Crystal & Symmetry & System & Theory & Remark & ω_max(Γ) [cm-1] & experiment \\
\hline
BaHfS3 & P63/mmc & - & MACE-MPA-0 (machine-learned potential) & without LO-TO splitting & 366 & - \\
NiCuAl & I4mm, no. 107 & - & GGA-PBEsol & without LO-TO splitting & 313 & - \\
VNbMo2O10 & P4mm, no. 99 & - & CHGNet 0.3.0 (machine-learned potential) & doubtful: it relaxed to a cell whose proportions differ from the given one's by over 8%; without LO-TO splitting & 772 & - \\
ordered AlTe0.25Se0.25S0.5 & R3m, no. 160 & - & SevenNet-0+D3(BJ) (machine-learned potential) & without LO-TO splitting & 456 & - \\
GeSi5N8 & Pm & -1.2% biaxial strain in the (100) plane & GGA-PBEsol & without LO-TO splitting & 1052 & - \\
fluorite CeO2 & - & - & SCAN & without LO-TO splitting & 427 & highest zone-centre phonon = 465 cm⁻¹ (fluorite) \\
Sc2Ru3Co3C2 & P-4m2, no. 115 & - & GGA-PBE & without LO-TO splitting & 690 & - \\
NbCu5 & R-3c, no. 167 & - & MACE-MPA-0 (machine-learned potential) & without LO-TO splitting & 223 & - \\
ordered Mg0.5Zn0.5O & R3m, no. 160 & - & LDA & without LO-TO splitting & 632 & - \\
TlInS2-III & - & +2% (11-20) biaxial strain, out-of-plane dimension fixed & GGA-PBEsol & without LO-TO splitting & 272 & - \\
YVO3 & Imma, no. 74 & - & CHGNet 0.3.0 (machine-learned potential) & without LO-TO splitting & 707 & - \\
ordered CdS0.5Se0.5 & P3m1, no. 156 & - & LDA & without LO-TO splitting & 280 & - \\
Cu2Al3 & P-3m1, no. 164 & (0001) in-plane biaxial strain of +1.6% & PET-OMat-S (machine-learned potential) & without LO-TO splitting & 349 & - \\
rock-salt SnTe & Fm-3m, no. 225 & - & GGA-PBEsol & without LO-TO splitting & 30 & zone-centre TO phonon = 3.2 meV (rock salt, 4 K) \\
B2 RuTa & - & - & BLYP & without LO-TO splitting & 109 & - \\
ordered Ba0.5Ca0.5SnO3 & P4/mmm, no. 123 & - & GGA-PBEsol & without LO-TO splitting & 789 & - \\